Computed values

Calculations on tetragonal MnFeAl₂ (P4/mmm, No. 123) with r2SCAN+SOC yield a net moment of 0.67 μB per atom. Experimentally, MnFeAl2 (alloy, Pm-3m) has a saturation moment per atom of 0.44 μB (2 K, SQUID).
With HSE06, we obtain for tetragonal AuFeI₄ (I4̄, No. 82) (lattice fixed to that of AgFeI₄) a net moment of 0.83 μB per atom.
Calculations on orthorhombic La₂Ni₂O₃N (Fmmm, No. 69) with HSE06 yield a net moment of 0.12 μB per atom.
Calculations on tetragonal Ba₂CrVSO₅ (I4mm, No. 107) with r2SCAN (remark: not the ground state) yield a net moment of 0.30 μB per atom.